Calculated properties

Sn<sub>2</sub>CuAu in P3m1, Li<sub>Au</sub> (site 2 of 3), dopant: Li, 11.1%
functional: DFT-PBE
density of states within about 0.4 eV of the Fermi energy: 0.350 states/eV per atom

indium zinc sulfide, Cu<sub>Zn</sub> in a sheet, in-plane biaxial strain ε = +1.2%, substitution fraction 1/4
functional: PBE+D3(BJ)
remark: doubtful
vacuum work function: 4.3 eV

Li<sub>2</sub>BaGeS<sub>4</sub>(100) surface in I-42m, 10.0 Å thick film
functional: PET-OMAD-S (machine-learned potential)
surface formation energy: 0.4 J m-2

PtPdSi2 in Pmn21, (100) surface, 3.5 Å film
functional: DFT-PBE
remark: doubtful: it includes the strain energy of another functional's geometry
surface formation energy: 1.2 J m-2

Al<sub>4</sub>Ni in I4/m
functional: DFT-PBEsol
mean atomic volume: 14 A^3/atom

zinc-blende ZnS in F-43m
functional: PBEsol+D3(BJ)
K<sub>0</sub>: 98 GPa
measured: bulk modulus 77.1 GPa

TiSiGe in F222, (110) surface, 8.4 Å film
functional: DFT-PBEsol
mean nearest-neighbor separation: 2.524 Å
distance between the top and bottom atomic planes of the slab: 7.462 Å
minimum distance between any two atoms: 2.483 Å

WSTe in R3m, free-standing 2D crystal, number of layers: 2
functional: hybrid DFT (HSE06)
calculated smallest direct gap: 1.018 eV

Al<sub>3</sub>CuPt in P3m1
functional: PET-MAD-S 1.6 (machine-learned potential)
ΔE<sub>f</sub>: -0.7 eV per atom

L12 Ru<sub>3</sub>Nb(111) surface, 11.2 Å thick film
functional: DFT-PBEsol
remark: doubtful: it includes the strain energy of another functional's geometry
surface formation energy: 2.6 J m-2

Pb4Se3Te in C2/m, (100) surface, 21.4 Å film
functional: revPBE
E<sub>vac</sub> − E<sub>CBM</sub>: 4.2 eV

Cu<sub>2</sub>Na<sub>2</sub>TeO<sub>6</sub> in C2/m
functional: PBEsol0
calculated widest band gap in the vicinity of the Fermi level: 4.466 eV
calculated highest occupied to lowest unoccupied eigenvalue gap: 4.466 eV
highest spin magnetic moment among all atomic sites: 0.728 μ_B

disilicon dinitride oxide in Cmc2<sub>1</sub>, Ga<sub>Si</sub>, 1/12 substitution
functional: DFT-PBEsol
remark: doubtful
total spin moment per cell: 0.260 μ_B
highest spin magnetic moment among all atomic sites: 0.030 μ_B

In$_2$AlGaP$_4$(010) in Cm, 10.1 Å slab
functional: r2SCAN+D4
IP: 5.6 eV

Co<sub>6</sub>WTa in P-6m2, Ni<sub>Co</sub> (site 2 of 2), dopant: Ni, 16.7%
functional: DFT-PBEsol
density of states within about 0.4 eV of the Fermi energy: 0.876 states/eV per atom
spin polarisation near the Fermi level: -12.97 %
total spin moment per cell: 1.338 μ_B
highest spin magnetic moment among all atomic sites: 0.344 μ_B

ordered PbSe<sub>0.5</sub>Te<sub>0.5</sub> in R-3m, Te<sub>i</sub><sup>0</sup>, 28-atom cell, chemical potentials of the pure elements
functional: DFT-PBEsol
remark: doubtful
defect formation enthalpy ΔH<sub>f</sub>: 2.0 eV

PtTiSe<sub>2</sub>Te<sub>2</sub> in P3m1, free-standing 2D crystal, layer number N = 1
functional: PBE+D3(BJ)
mean nearest-neighbor separation: 2.613 Å
vertical distance between the top and bottom atoms: 8.599 Å
lattice constant a: 3.778 Å

3R-MoSSe in R3m, free-standing 2D crystal, number of layers: 2
functional: PW91
remark: doubtful
E<sub>vac</sub> − E<sub>CBM</sub>: 4.9 eV

Mg4Se3Te in Cm, (010) surface, 8.6 Å film
functional: DFT-PBEsol
mean nearest-neighbor separation: 2.548 Å
distance between the top and bottom atomic planes of the slab: 7.328 Å
minimum distance between any two atoms: 2.498 Å

Cs2Se3 in Cmc21, (100) surface, 12.2 Å film
functional: DFT-PBE
surface formation energy: 0.2 J m-2

ordered NiGe<sub>0.5</sub>Si<sub>0.5</sub> in Pmn2<sub>1</sub>
functional: PET-OMat-S (machine-learned potential)
frequency of the lowest Γ-point optical mode (negative values denote imaginary frequencies): 122.1 cm^-1

InGaAl2O6 in Cm
functional: MACE-MPA-0 (machine-learned potential)
Hill shear modulus: 65.27 GPa
Young's modulus (Voigt–Reuss–Hill average): 171.3 GPa
VRH Poisson's ratio: 0.312
aggregate compressional wave velocity V<sub>P</sub>: 6.926 km/s
S-wave velocity of the polycrystalline material: 3.621 km/s
elastic Debye temperature θ<sub>D</sub>: 539.7 K

cadmium(II) oxide(001) surface in Fm-3m, 18.8 Å thick film
functional: r2SCAN+D3(BJ)
E<sub>vac</sub> − E<sub>CBM</sub>: 4.8 eV

ordered Zr<sub>0.5</sub>Ti<sub>0.5</sub>O<sub>2</sub>(010) surface in P2/c, 11.0 Å thick film
functional: hybrid DFT (HSE06)
IP: 6.8 eV